{"formula": "Sr2Ca2SiGe3N4", "sg": "Pm, monoclinic", "xc": "HSEsol", "calculated band gap [eV]": 0.00}
{"formula": "Cu2SnCl6", "sg": "R3, rhombohedral", "xc": "r²SCAN+D3(BJ)", "calculated band gap [eV]": 1.01}
{"formula": "Y2OsNiSi2Ge2", "sg": "Pm, monoclinic", "xc": "HSEsol", "calculated band gap [eV]": 0.00}
{"formula": "RuIr4Co3", "sg": "P4/mmm", "case": "(110) surface, 9.3 Å film", "xc": "N12", "calculated band gap [eV]": 0.00}
{"formula": "Sr2Ag4Te3S", "sg": "Amm2, orthorhombic", "xc": "HSE06", "calculated band gap [eV]": 1.33}
{"formula": "TiNi", "sg": "Cmcm, orthorhombic", "experiment": "TiNi (phase not stated): band gap 0 eV (metallic, no gap)", "xc": "HSE06", "calculated band gap [eV]": 0.00}
{"formula": "Mg6Ir2Ag", "sg": "P-3m1", "xc": "r²SCAN+SOC", "calculated band gap [eV]": 0.00}
{"formula": "Ag4Cu(100) surface", "sg": "P4/nmm, tetragonal", "case": "8.6 Å thick film", "xc": "r2SCAN", "calculated band gap [eV]": 0.00}
{"formula": "ZrAsS(100) surface", "sg": "Immm, orthorhombic", "case": "7.2 Å thick film", "xc": "HSE06", "calculated band gap [eV]": 0.00}
{"formula": "MgCu2Se2(11-20) surface", "sg": "R-3m, rhombohedral", "case": "15.7 Å thick film", "xc": "HSE06", "calculated band gap [eV]": 1.49}
{"formula": "CdGa4Sb4S(11-20) surface", "sg": "R3m, rhombohedral", "case": "8.6 Å thick film", "xc": "HSE06", "calculated band gap [eV]": 1.47}
{"formula": "NaCl-type GaTe(001) surface", "case": "8.7 Å thick film", "experiment": "bulk GaTe (C2/m): band gap 1.69 eV", "xc": "HSE06", "calculated band gap [eV]": 0.00}
{"formula": "TiMnIrZn(110) surface", "sg": "F-43m, cubic", "case": "6.3 Å thick film", "xc": "PBEsol+DMFT", "calculated band gap [eV]": 0.00}
{"formula": "WTaAs3(100) surface", "sg": "C2/m, monoclinic", "case": "11.0 Å thick film", "xc": "HSE12s", "calculated band gap [eV]": 0.00}
{"formula": "Ga2SeSTe", "sg": "Cc", "xc": "mBJ", "calculated band gap [eV]": 2.61}
{"formula": "Fe2PtNi(100) surface", "sg": "I4/mmm, tetragonal", "case": "5.5 Å thick film", "xc": "PBEsol+DMFT", "calculated band gap [eV]": 0.00}
{"formula": "BaSrIn(110) surface", "sg": "F-43m, cubic", "case": "11.5 Å thick film", "xc": "HSE06", "calculated band gap [eV]": 0.00}
{"formula": "TiPdCuIn", "sg": "F-43m", "xc": "HSE06", "calculated band gap [eV]": 0.00}
{"formula": "CsCl2", "sg": "I4/mmm, tetragonal", "xc": "HSE06", "calculated band gap [eV]": 4.10}
{"formula": "RbGeO6I(11-20) surface", "sg": "P312, trigonal", "case": "5.1 Å thick film", "xc": "HSE06", "calculated band gap [eV]": 3.18}
{"formula": "In3Al2P2As3", "sg": "Imm2", "case": "(100) surface, 4.1 Å film", "xc": "HSE06", "calculated band gap [eV]": 2.34}
{"formula": "GeBiTe3", "sg": "P21/m", "case": "sheet, 1 layer", "xc": "MS-B86bl", "calculated band gap [eV]": 0.00}
{"formula": "BaSrW2O8(100) surface", "sg": "I-4m2, tetragonal", "case": "11.8 Å thick film", "xc": "HISS+SOC", "calculated band gap [eV]": 6.82}
{"formula": "MgPb4Se5(100) surface", "sg": "C2/m, monoclinic", "case": "12.2 Å thick film", "xc": "HSE06", "calculated band gap [eV]": 1.51}
{"formula": "BaAg3Sb2", "sg": "C2/m, monoclinic", "xc": "HISS", "calculated band gap [eV]": 0.00}
{"formula": "Zr3TiSe8", "sg": "R-3m", "xc": "BEEF-vdW", "remark": "doubtful: the gap is so narrow that the bands may be crossed or inverted", "calculated band gap [eV]": 0.06}
{"formula": "Zr2CoPd3Ge3", "sg": "Amm2, orthorhombic", "xc": "HSE12s", "calculated band gap [eV]": 0.00}
{"formula": "Ba2Mg2P2O", "sg": "I4/mmm", "xc": "M06-SX", "calculated band gap [eV]": 1.05}
{"formula": "TiMo4", "sg": "R-3m", "xc": "LDA", "calculated band gap [eV]": 0.00}
{"formula": "Ta2NbWRu2", "sg": "Cmmm, orthorhombic", "xc": "HISS", "calculated band gap [eV]": 0.00}
{"formula": "In5GaPAs5", "sg": "Cm, monoclinic", "xc": "HSE06", "calculated band gap [eV]": 0.62}
{"formula": "SrAg2Te2(11-20) surface", "sg": "P-3m1, trigonal", "case": "13.9 Å thick film", "xc": "HSE06", "calculated band gap [eV]": 1.90}